1. barium indium oxide BaIn2O4 (space group P2_1/c): DFT-PBE cell volume per atom 15.3 Å³/atom [experiment: volume 14.68 Å³/atom (diffraction)]
2. zinc blende aluminum phosphide: BEEF-vdW, with its ensemble's spread formation energy per atom -0.67 eV/atom [experiment: formation enthalpy -39.8 kcal/mol (298 K)]